BiF3In2O3 [P21/c, #14] by r2SCAN+rVV10 -> calculated smallest direct band-gap energy E_g,dir 2.79 eV
AsCaMg2P [Pnma, #62] by a search for surface states (r2SCAN) -> calculated band gap narrowing due to unoccupied surface states 0.45 eV, calculated extent of occupied surface states into the band gap 0.14 eV, calculated total in-gap energy width of surface states 0.59 eV
Bi4ThO12 [P-31m], (0001) surface by HSE06, as a correction to r2SCAN+rVV10 -> HSE06 ionization potential 10.03 eV, depth of the HSE06 conduction band edge below the vacuum level at the most stable surface 7.45 eV
ZnTa2O6 [Pbcn] by r2SCAN -> crystal density 8.53 g/cm3, formation energy with respect to competing phases -17 meV atom⁻¹, cohesive energy per atom 6.62 eV atom⁻¹
Mg2Cu3Be [P4332], slab: large by r2SCAN -> r²SCAN ΔE_ads(Cl) -2.04 eV, ΔE_OH* (r2SCAN) -1.61 eV, r2SCAN adsorption energy of Cl relative to that of OH -0.44 eV
AlCu2Ni [Pmma, #51], (001) face by r2SCAN (remark: on (001), next to Cu) -> r²SCAN barrier height E_b for dissociative chemisorption of gaseous H2 0.32 eV, H2 dissociation TS energy (r2SCAN) 0.32 eV, dissociative chemisorption energy of H2 with fragments on neighbouring sites at the r²SCAN level -0.72 eV
Cu2TbTl [Fm-3m, #225] by PBEsol (remark: 4f moments left out) -> net magnetic moment μ 0.00 μ_B/atom
Ba3Ge(PF6)8 [C2] by HSE06+D3 -> heat of formation -2.94 eV atom⁻¹
α-gadolinium sesquisulfide by r2SCAN (remark: the magnetic order is undecided) -> highest magnetic moment on any atom 6.99 Bohr magnetons, saturation magnetisation μ_0M_s 0.00 T, ferromagnetic stabilization energy relative to the lowest competing magnetic order -2 meV per magnetic atom
AlGeO6TiTl [C2, #5] by HSE06 -> calculated energy gap 5.49 eV
N12NaNb6S6Ta3Zr6 [P-62m, #189] by r2SCAN -> G 49 GPa, elastic modulus 128 GPa
Zn8(NH2)3(OH)2F11 [P1] by r2SCAN -> r2SCAN high-frequency relative permittivity 2.42
Co2HfTe2 [P-3m1] by r2SCAN -> heat of formation -0.30 eV atom⁻¹
Pd5Cu2Ga [Pbam], (201) surface, slab: large by RPBE -> hydrogen adsorption energy calculated with the RPBE functional -0.33 eV, sulfur adsorption energy calculated with the RPBE functional -0.98 eV, RPBE adsorption energy difference E_ads(H) − E_ads(S) 0.66 eV
Ba2CdO6Se [Fm-3m, #225] by r2SCAN -> net magnetic moment μ 0.00 μ_B/atom
C2NbZr [Fd-3m, #227] by r2SCAN -> heat of formation -0.84 eV atom⁻¹
SnGe25Si14 [P-4], (111) surface by r2SCAN -> surface energy γ 1.25 J m⁻²
Cu2GeHgSSe3 [Cm, #8] by HSE06 -> volume per atom 22.6 Å³ per atom
uranyl selenite (UO2(SeO3)) [C2/c, #15], (100) face by r2SCAN+D4 -> ionization potential 8.72 eV
AgO12Pd7 [P2/m, #10], (11-2) face by r2SCAN -> surface energy γ 1.28 J m⁻²
Sr12Ge3SiO8 [P42/nmc] by HSE06 -> calculated energy gap 1.51 eV
stannite-type CuGaSe4Zn2 by HSE06 -> net magnetic moment μ 0.00 μ_B/atom
Li2HgAl2S5 [Cm], (001) surface by r2SCAN -> surface energy γ 0.52 J m⁻²
Mo2N [P63/mmc] by r2SCAN -> volume per atom 12.0 Å³ per atom [measured: Mo2N (I41/amd): volume = 11.76 Å³/atom (diffraction)]